formula & space group & case & method & remark & result & measured \\
\hline
PdNiGe & P4/nmm, tetragonal & - & r2SCAN meta-GGA & - & average volume per atom 13 Å3/atom & - \\
CaZnPH & R-3m, rhombohedral & - & DFT (PBEsol) & - & ΔH_f -0.7 eV atom⁻¹ & - \\
Li3BN2 & P42/mnm & at 10 GPa & SOGGA & - & lowest optical phonon frequency at Γ (imaginary shown as negative) 115.9 cm⁻¹ & - \\
Hf3Ti3In2 & C222 & - & HISS & - & bulk modulus K 117 GPa & - \\
moganite (silicon(IV) oxide) & - & - & r2SCAN meta-GGA & - & computed E_g (direct) 6.771 eV & SiO2 (P42/mnm): optical gap 8.75 eV (single crystal, 290 K, optical absorption threshold) \\
beta-PbO & Pbcm & +1% biaxial strain in the (100) plane & r2SCAN+rVV10 & - & a-axis length 5.899 Å; unit-cell parameter b 5.564 Å; unit-cell parameter c 4.753 Å; ρ_calc 9.503 g/cm3; mean nearest-neighbor separation 2.224 Å; shortest O–neighbor distance in the first coordination shell 2.224 Å & PbO (Pbcm): a = 5.876 Å (diffraction, on the paper's own axes); unstrained PbO (yellow, orthorhombic (massicot), Pbcm): density 9.64 g/cm³ (303 K, X-ray) \\
carbon & Fd-3m, cubic & - & GLLB-SC & - & computed E_g (direct) 7.012 eV & smallest direct gap 7.3 eV (diamond) \\
LaSb2O4Cl & P4/mmm, tetragonal & - & mBJ & - & CBM effective mass 0.36 mₑ & - \\
Sr2Zn3O5 & Immm, orthorhombic & - & PET-OMat-S (machine-learned potential) & - & average volume per atom 13 Å3/atom & - \\
magnesium telluride & R-3m, rhombohedral & +0.5% (0001) biaxial strain & HSE06+D3(BJ) & - & average volume per atom 31 Å3/atom & unstrained MgTe (P63mc): volume 32.42 Å³/atom (diffraction) \\
Li2ZnIn2Se4S & Cm, monoclinic & - & DFT (PBEsol) & - & ΔH_f -0.8 eV atom⁻¹ & - \\
Ba2LaRuO6 & R-3, rhombohedral & uniaxial strain ∥ [0001]: +2%, transverse dimensions constant & PET-OMat-S+D3(BJ) (machine-learned potential) & not the ground state & lowest optical phonon frequency at Γ (imaginary shown as negative) -38.75 cm⁻¹ & - \\
MgZn3SeSTe2 & Pm, monoclinic & - & DFT (PBEsol) & without LO-TO splitting & top zone-centre optical mode 329 cm⁻¹ & - \\
MoV & Pm-3m, cubic & - & DFT-LDA & - & bulk modulus K 255 GPa & - \\
delafossite ScCuO2 & R-3m, rhombohedral & +1.5% (11-20) biaxial strain & r2SCAN0 & - & average volume per atom 13 Å3/atom & unstrained ScCuO2 (R-3m): volume 12.75 Å³/atom (diffraction) \\
SnTe & P42/mmc & - & rev-vdW-DF2 & doubtful & average electron speed at the Fermi level 5.253 10⁵ m/s & - \\
zinc monoselenide & P3m1, trigonal & - & r2SCANh & - & computed E_g (direct) 2.519 eV & ZnSe (F-43m): band gap 2.8 eV (0 K) \\
Cd2MgSeTe2 & Imm2, orthorhombic & - & DFT-LDA & - & bulk modulus K 47 GPa & - \\
SnPbGe2Te6 & P312, trigonal & -1% (0001) biaxial strain & r2SCAN+rVV10 & without LO-TO splitting & top zone-centre optical mode 271 cm⁻¹ & - \\
TiCoAl & I4mm, tetragonal & uniaxial strain ε = -1.5% along [001] & r2SCAN meta-GGA & - & phonon-limited in-plane resistivity ρ_ab at 300 K 60.47 micro-ohm cm; 300 K lattice-scattering resistivity along c 42.52 micro-ohm cm; EPC constant λ 0.640; conduction-electron mean free path at 300 K 3.159 nm & - \\
SbTeSe & P-1, triclinic & - & HSE06 hybrid DFT & doubtful: the cell's symmetry or starting geometry may have kept it from a lower structure & average volume per atom 31 Å3/atom & - \\
chalcopyrite zinc tin diarsenide & - & - & HSE12s & - & average volume per atom 25 Å3/atom & volume 25.04 Å³/atom (diffraction) \\
KTlH2I4 & I422 & - & DFT (PBEsol) & doubtful: two programs disagree under PBEsol; without LO-TO splitting & top zone-centre optical mode 874 cm⁻¹ & - \\
stibnite diantimony trisulfide & Pnma, orthorhombic & uniaxial strain ∥ [001]: +2%, transverse dimensions constant & r2SCAN+D3(BJ) & - & lowest optical phonon frequency at Γ (imaginary shown as negative) 22.69 cm⁻¹ & - \\
HfZr2Co3Zn3In3 & Imm2 & +0.5% biaxial strain in the (001) plane & r2SCAN meta-GGA & - & average volume per atom 16 Å3/atom & - \\
zirconium monosilicide & F-43m, cubic & - & HSE06 hybrid DFT & - & computed bandgap 0.4 eV & ZrSi (B27, Pnma): band gap 0 eV (metallic, no gap) \\
WRh2Ni & I4/mmm, tetragonal & - & OFR2 & - & ΔH_f -0.2 eV atom⁻¹ & - \\
half-Heusler TiPtSn & - & - & DFT (PBEsol) & - & bulk modulus K 152 GPa & - \\
BaAl2Se4 & I4/m, tetragonal & in the BaFe2Se4 lattice & r2SCAN meta-GGA & - & mean nearest-neighbor separation 2.519 Å; mean bond length between the Al site and its 4 nearest neighbours 2.360 Å & - \\
MoTlOCl4 & C2, monoclinic & -0.75% (100) biaxial strain & r2SCAN+rVV10 & without LO-TO splitting & top zone-centre optical mode 875 cm⁻¹ & - \\
TaRe2S5Se & P3m1, trigonal & - & DFT-LDA & - & magnetic moment per atom 0.0 μB per atom & - \\
Cd5STe2Se2 & P1, triclinic & - & DFT (PBEsol) & - & hole effective mass (harmonic mean over directions) 0.166 mₑ; maximum zone-centre vibrational frequency of the computational cell 259.5 cm⁻¹; mixing energy relative to Cd5STe4 and Cd5SSe4 in the I-4 structure 5.529 meV atom⁻¹ & - \\